First-principles data

According to PBE, Sc2TaNbO8 [P2, monoclinic] (remark: doubtful) has a hole mass (harmonic mean over directions) of 2.756 m_e.
At the r²SCAN level, Ga2Al2AsP3 [Fmm2, orthorhombic] shows a transverse speed of sound in a polycrystal of 3.824 km/s and an elastic Debye temperature of 458.0 K.
At the PBE+SOC level, the P_Se defect in a sheet of zirconium diselenide (with 12.5% phosphorus) shows a work function of 5.9 eV.
At the PBE level, a neutral O vacancy (next to 1 Nb) in Pb2ScNbO6 [Amm2] (30-atom cell, from the pure elements) (remark: doubtful: it includes the strain energy of another functional's geometry) shows a defect formation energy of 4.9 eV.
At the PBE level, the neutral H_i defect in CaGa2P2 [P63/mmc, hexagonal] (vs. pure elements, 30 atoms/cell) shows a defect formation energy of 1.5 eV.
According to PBE, the neutral v_C defect in Hf3CN2 [P-3m1, trigonal] (24-atom simulation cell) has a mean outward shift of the defect site's first shell of neighbours of 0.055 Å and a largest shift of a host atom of 0.056 Å.
According to PBEsol, a (001)-oriented surface of B1 zinc oxide (17.1 Å thick film) has an electron affinity of 4.4 eV. Experiment gives ZnO (wurtzite, P63mc) an electron affinity of 4.35 eV.
At the PBE level, O substituting for N (next to 4 Hf, 1 Ti and 1 Zr) in Hf2ZrTiN4 [Cmmm] (25% O) shows a density of states within about 0.4 eV of the Fermi level of 0.386 states/eV per atom.
According to PBE, a sheet of Bi2Sb4Se9 has a calculated band gap of 0.6 eV.
According to PBE, BaPbSO5 [Cm, monoclinic] has a volume of 18 Å³/atom.
According to PBEsol, HfZrTi6O16 [Pmmm, orthorhombic] has a hole mass (harmonic mean over directions) of 2.345 m_e.
At the PBE+SOC level, MoSeTe [P-3m1, trigonal] shows a calculated band gap of 0.5 eV.
At the SevenNet-l3i5 (machine-learned potential) level, a (100)-oriented surface of Si3C2Ge [Imm2, orthorhombic] (9.4 Å thick film) shows a surface energy of 1.0 J/m2.
According to HSE06@PBE, a sheet of alpha-SnSe [Pnma] (3 layers) has a calculated band gap of 1.2 eV. As measured, SnSe (alpha phase, Pnma) has a band gap of 1.4 eV (few layers, film, 6 layers, 4.2 K, scanning tunneling spectroscopy).
At the PBEsol level, Zr8SiCN6 [C2/m] shows an energy of formation of -1.4 eV/atom.
At the r²SCAN level, the neutral v_Ga defect in gallium antimonide [P3m1, trigonal] (36-atom simulation cell) shows a calculated widest gap near the Fermi level of 0.282 eV and a calculated gap between filled and empty levels of 0.000 eV. Measurements on undoped GaSb (sphalerite, F-43m) find a band gap of 0.72 eV.
According to PBE, a (11-20)-oriented surface of TaNbC2 [P-6m2, hexagonal] (3.7 Å thick film) has a mean distance to the nearest neighbour of 2.098 Å, a distance between the film's outermost nuclei of 2.965 Å and a shortest distance between two atoms of 2.011 Å.
At the PBEsol level, corundum-type titanium(III) oxide [R-3c, rhombohedral] shows a volume of 10 Å³/atom. Measurements on it find a volume of 10.53 Å³/atom (diffraction).
According to LDA, a neutral Ti interstitial in Hf3TiS8 [P2/m] (24-atom cell) (remark: doubtful) has a net spin moment of the cell of 0.249 μB and a largest spin moment on one atom of 0.078 μB.
At the PBE+U level, VMnO3 [R32] shows a largest spin moment on one atom of 4.167 μB.
At the revPBE+D3(BJ) level, Ga3P2N [Cmc21, orthorhombic] (remark: doubtful: it includes the strain energy of another functional's geometry) shows an energy of formation of -0.4 eV/atom.
According to PET-OMAD-S (machine-learned potential), Sc4InAlGa2N8 [P2/m, monoclinic] has a volume of 11 Å³/atom.
According to PBEsol, a (100)-oriented surface of ZrGa3 [I4/mmm, tetragonal] (3.9 Å thick film) (remark: doubtful: it includes the strain energy of another functional's geometry) has a surface energy of 1.6 J/m2.
According to r2SCAN+rVV10, MgP2SnS6 [C2, monoclinic] has a lattice constant a of 6.320 Å, a lattice constant b of 10.98 Å, a lattice constant c of 6.857 Å, a density of 2.904 g/cm³, a mean distance to the nearest neighbour of 2.177 Å and a β of the conventional cell of 107.2 °.
According to PBE+D3(BJ), Mg4I3Br5 [Cm, monoclinic] has a density of 4.142 g/cm³, a mean distance to the nearest neighbour of 2.734 Å, a lattice constant a of 13.56 Å, a lattice constant b of 7.884 Å, a lattice constant c of 6.585 Å and a β of the conventional cell of 92.37 °.
At the PBE level, rhombohedral lithium niobate [R3c, rhombohedral] shows a lattice constant a of 5.189 Å, a lattice constant c of 14.02 Å, a density of 4.507 g/cm³, a mean distance to the nearest neighbour of 1.925 Å and a shortest distance between two atoms of 1.886 Å. As measured, LiNbO3 (R3c) has a = 5.148, c = 13.863 Å (297 K) and a density of 4.64 g/cm³ (298 K).
At the PBEsol0 level, GeSi5 [P2/m] shows a calculated band gap of 1.7 eV.
At the PBE level, the neutral Li_i defect in SnSi5C6 [P3m1, trigonal] (48-atom simulation cell) shows a calculated gap between filled and empty levels of 0.000 eV.
At the LDA level, TiMo3N4 [P63/mmc, hexagonal] shows a density of states within about 0.4 eV of the Fermi level of 0.449 states/eV per atom.
At the rVV10 level, Pb substituting for Sb in hexagonal Ge2Sb2Te5 [P-3m1] (1 in 8) shows a calculated widest gap near the Fermi level of 0.362 eV and a calculated gap between filled and empty levels of 0.000 eV. When undoped Ge2Sb2Te5 (hexagonal, P-3m1) is measured, the optical gap is 0.5 eV.
According to PBE, NbVAs4 [Cm, monoclinic] has a shortest distance between two atoms of 2.483 Å.
At the MACE-MPA-0 (machine-learned potential) level, ZrSc7N8 [Fm-3m] shows a shear modulus (Hill average) of 167.6 GPa, a Young's modulus (Hill average) of 394.0 GPa, an elastic constant C11 of 404.2 GPa, an elastic constant C12 of 101.5 GPa, an elastic constant C44 of 179.4 GPa and a highest zone-centre vibration of the computed cell of 642.8 cm⁻¹.